Calculated properties

We ran r2SCAN shifted to the HSE06 gap on EuGeP2O8 (space group C2/m) and found that its photon energy hν at the 1 per micron onset of direct absorption is 2.96 eV, its calculated absorption onset energy minus bandgap is 0.22 eV, its photon energy hν at the 10 per micron onset of direct absorption is 8.71 eV, its absorption coefficient at 589 nm from direct transitions is 0.00 per μm and its theoretical maximum power conversion efficiency of a 0.5 μm thick solar cell from direct absorption is 5.2 %. We ran r2SCAN shifted to the HSE06 gap on Cu3Ho2RbS5 (space group Cmcm) (remark: 4f levels left out) and found that its calculated absorption onset energy minus bandgap is 0.33 eV, its photon energy hν at the 10 per micron onset of direct absorption is 3.10 eV, its absorption coefficient at 589 nm from direct transitions is 0.00 per μm and its theoretical maximum power conversion efficiency of a 0.5 μm thick solar cell from direct absorption is 7.9 %. We ran GW (G₀W₀@r2SCAN) on Sb2Te2Se (space group R3m) and found that its calculated E_gap is 0.61 eV. Measurements on Sb2Te2Se (alloy, R-3m) find a band gap of 0.38 eV (4.2 K, infrared transmission). We ran r2SCAN on Na6IF12 (space group R-3) and found that its site-projected magnetic moment of I is 0.08 Bohr magnetons. We ran r2SCAN shifted to the HSE06 gap on FeSbS (space group P2_1/c) and found that its index of refraction for b-polarized light (589 nm) is 4.83, its RI at 589 nm (close to the ab-plane normal) is 5.13 and its n (λ = 589 nm, E at 6° to a) is 5.32. We ran r2SCAN on Co2Se3 (space group R-3c) and found that its volume-specific absorption cross-section σ_abs/V of a small sphere in H₂O (400–700 nm) is 11 μm²/μm³ and its volume-specific absorption cross-section σ_abs/V of a small sphere in H₂O (700–1350 nm) is 4.0 μm²/μm³. We ran r2SCAN on Pt3ScCa2Si4 (space group P-4m2) and found that its reflectance at 450 nm is 51 %, its reflectance at 550 nm is 50 %, its reflectance at 633 nm is 55 % and its reflectance at 650 nm is 53 %. When ZnPd3Ba2Ge4 (space group P-4m2) is calculated with r2SCAN, the ⟨q_Bader⟩(Ba) is 1.26 e, the ⟨q_Bader⟩(Pd) is -0.66 e, the ⟨q_Bader⟩(Zn) is 0.13 e and the ⟨q_Bader⟩(Ge) is -0.17 e. When PdAgCsBr6 (space group P312) is calculated with HSE06, the calculated direct band gap is 1.39 eV and the calculated energy gap including spin-orbit interaction is 1.34 eV. We ran r2SCAN shifted to the HSE06 gap on Cu3MnS4 (space group P-43m) and found that its n(0) is 3.18, its ε∞ is 10.1, its real refractive index (589 nm) is 2.21, its photon energy hν at the 1 per micron onset of direct absorption is 1.09 eV, its calculated absorption onset energy minus bandgap is 0.28 eV and its photon energy hν at the 10 per micron onset of direct absorption is 1.17 eV. When InZn5Y6 (space group Immm) is calculated with r2SCAN, the (ρλ)_max (worst transport axis) is 18.7 ×10⁻¹⁶ Ω m². We ran r2SCAN on AlMnMo (space group I4mm) and found that its ΔHf is -0.13 eV atom⁻¹. We ran r2SCAN+U on MoCr2MnO8 (space group Cmmm) and found that its calculated E_gap is 0.00 eV. We ran r2SCAN on LiBH4 phase III and found that its ΔE(VB1–VB2) is 0.08 eV. We ran r2SCAN+rVV10 on RhSeF (space group P3m1) and found that its band gap pressure coefficient is -64.5 meV/GPa, its calculated volume deformation potential of the band gap aV is 3.06 eV, its calculated volume deformation potential of the minimum direct band gap is 0.42 eV and its B is 47.5 GPa. We ran r2SCAN+U+rVV10 on MoTl2RbBr8 (space group P2/m) and found that its ⟨q_Bader⟩(Rb) is 0.85 e, its ⟨q_Bader⟩(Tl) is 0.85 e, its ⟨q_Bader⟩(Mo) is 1.56 e and its ⟨q_Bader⟩(Br) is -0.51 e. We ran r2SCAN on Rh6WSc (space group P4/mmm) and found that its (ρλ)_max (worst transport axis) is 10.4 ×10⁻¹⁶ Ω m². We ran r2SCAN on NiFeTa2 (space group Amm2) and found that its minimum tantalum–iron bond distance d_min is 2.48 Å and its minimum tantalum–nickel bond distance d_min is 2.57 Å. When K4VBr6 (space group R-3c) is calculated with r2SCAN+U+rVV10 shifted to the HSE06 gap, the refractive index perpendicular to the c axis at 589 nm is 1.73 and the index of refraction for c-polarized light (589 nm) is 1.74. We ran r2SCAN+rVV10 on Td-IrNbTe4 and found that its 5p-projected electron count per Te site in the occupied bands is 4.1 and its occupied Te 5p band center relative to the Fermi level is -3.44 eV. We ran r2SCAN on Zn11AgCa (space group C2/m) and found that its Drude plasma frequency is 6.11 eV, its root mean square (RMS) electron velocity on the Fermi surface is 8.02 ×10⁵ m/s, its interconnect figure of merit ρλ is 11.5 ×10⁻¹⁶ Ω m², its smallest intraband plasma frequency is 5.49 eV, its highest plasma frequency ωp in any direction is 6.90 eV and its ρλ product along the best axis is 10.0 ×10⁻¹⁶ Ω m². When Ni7Pd5 (space group C2/m) is calculated with r2SCAN, the density of states at the Fermi level is 0.92 per eV per atom. We ran r2SCAN on Pu3BiNa4S8 (space group R-3m) and found that its size of the spin moment per plutonium atom with spin-orbit interaction included is 4.57 Bohr magnetons and its total spin moment M_spin with spin–orbit coupling (SOC) is 14.55 μB per formula unit. When V8Ti3Zr (space group Cm) is calculated with r2SCAN, the 4d-projected electron count per Zr site in the occupied bands is 3.3, the occupied Zr 4d band center relative to the Fermi level is -1.33 eV, the 3d-projected electron count per Ti site in the occupied bands is 2.8, the occupied Ti 3d band center relative to the Fermi level is -0.97 eV, the 3d-projected electron count per V site in the occupied bands is 4.0 and the occupied V 3d band center relative to the Fermi level is -1.23 eV. We ran r2SCAN on AlIn3Sr2 (space group Cm) and found that its compression modulus is 42 GPa. We ran r2SCAN+rVV10 on Cs3Sm2TbS6 (space group C2/m) and found that its density of states effective mass for electrons is 1.2 m₀, its NC (300 K) is 3.3e+19 per cm³, its energy distance from the lowest conduction band to the next is 0.55 eV, its effective mass of a hole (m*h) is 1.0 m₀, its hole DOS mass mdh is 1.9 m₀ and its effective DOS Nv (T = 300 K) is 6.6e+19 per cm³. We ran r2SCAN on InAu2Mg3 (space group Pmc2_1) and found that its Re(ε) at 633 nm is -21 and its ε2 at 633 nm is 15. When Rb2GeOSeS (space group C2/m) is calculated with r2SCAN+rVV10, the electron m* at 11° relative to the a axis is 0.32 m₀, the conduction-band effective mass at 11° from the normal to the (001) plane is 0.40 m₀ and the electron effective mass me* along the b direction is 0.62 m₀. We ran r2SCAN shifted to the HSE06 gap on YAcWO6 (space group P312) and found that its refractive index perpendicular to the c axis at 589 nm is 2.09 and its index of refraction for c-polarized light (589 nm) is 2.03. When CoNaCl4 (space group P-1) is calculated with r2SCAN+U, the minimum cobalt–chlorine bond distance d_min is 2.26 Å and the minimum sodium–chlorine bond distance d_min is 2.76 Å. We ran r2SCAN on Fe2LuB2 (space group I4/mmm) and found that its Drude plasma frequency is 4.36 eV, its root mean square (RMS) electron velocity on the Fermi surface is 5.08 ×10⁵ m/s, its interconnect figure of merit ρλ is 13.9 ×10⁻¹⁶ Ω m², its smallest intraband plasma frequency is 4.22 eV, its highest plasma frequency ωp in any direction is 4.64 eV and its ρλ product along the best axis is 13.7 ×10⁻¹⁶ Ω m². When GaZn2RhBa (space group P4/mmm) is calculated with r2SCAN, the ε2 at 3 eV excluding the intraband (Drude) term is 16 and the ε2 at 5 eV excluding the intraband (Drude) term is 6.9.